Crystal  Symmetry  Case  Functional  Remark  Result  measured
Mn$_2$FeCo$_3$Si$_6$  C2/m  -  PET-OMat-S (machine-learned potential)  -  volume 10.7 Å³/atom  -
BaTa$_2$O$_6$  P4/mmm  -  mBEEF  -  formation energy -3.18 eV/atom  -
CoSi  Pnma  uniaxially strained by -0.5% along [010]  GFN1-xTB (tight binding)  doubtful: it relaxed to a cell whose proportions differ from the given one's by over 8%; without LO-TO splitting  highest zone-center phonon frequency 412 cm-1  unstrained CoSi (P213): highest zone-centre phonon = 420 cm⁻¹ (single crystal, infrared reflectivity)
HfPdAgCd  F-43m  -  PET-OMat-S (machine-learned potential)  -  bulk modulus 116 GPa  -